{"formula": "LiMg2Ir3Ni3Ga3", "sg": "Imm2", "xc": "DFT-PBEsol", "ΔH_f [eV/atom]": -0.4}
{"formula": "Sr2CaO3", "sg": "P-3m1", "case": "+1% biaxial strain in the (0001) plane, other dimensions held", "xc": "GW (G₀W₀@HSE06)", "calculated bandgap [eV]": 5.7}
{"formula": "TiPt2", "sg": "I4/mmm", "xc": "MS-B86bl", "ΔH_f [eV/atom]": -0.9}
{"formula": "Ga2S3", "sg": "Imm2", "xc": "DFT-r2SCAN", "remark": "without LO-TO splitting", "top zone-centre optical mode [1/cm]": 406, "experimental value": "Ga2S3 (Cc): highest zone-centre phonon = 407 cm⁻¹ (powder, Raman scattering)"}
{"formula": "Ga2SbTe2Se2", "sg": "Cm", "xc": "MVS", "electronic density of states near the Fermi level (within about 0.4 eV) [states/eV per atom]": 0.421}
{"formula": "GeSi5", "sg": "I-4m2", "xc": "DFT-PBEsol", "remark": "without LO-TO splitting", "top zone-centre optical mode [1/cm]": 496}
{"formula": "In5AlN4As2", "sg": "P3m1", "xc": "DFT-PBEsol", "volume per atom [Å³ per atom]": 18}
{"formula": "AlB3P2Sb2", "sg": "Cmm2", "case": "at 6 GPa", "xc": "DFT (LDA)", "electronic density of states near the Fermi level (within about 0.2 eV) [states/eV per atom]": 0.042}